1. PbZn4Sn3O12 (P1): G0W0 from r2SCAN one-shot GW band gap 2.76 eV
2. trigonal Mo<sub>2</sub>ZrO<sub>8</sub> (P-3m1, #164): G0W0 from r2SCAN one-shot GW band gap 5.33 eV
3. monoclinic MoNbO<sub>5</sub>Cl (P2<sub>1</sub>/m, #11): G0W0 from r2SCAN one-shot GW band gap 3.64 eV
4. monoclinic K<sub>2</sub>PtN<sub>3</sub>O<sub>6</sub>Cl<sub>3</sub> (P2<sub>1</sub>/m, #11): G0W0 from r2SCAN one-shot GW band gap 5.20 eV
5. monoclinic WO<sub>2</sub>Cl<sub>2</sub> (Cc, #9): G0W0 from r2SCAN one-shot GW band gap 4.01 eV; vs observed: band gap = 2.8 eV (UV-vis diffuse reflectance)
6. defect chalcopyrite ZnGa2S4 (I-4): G0W0 from r2SCAN one-shot GW band gap 4.03 eV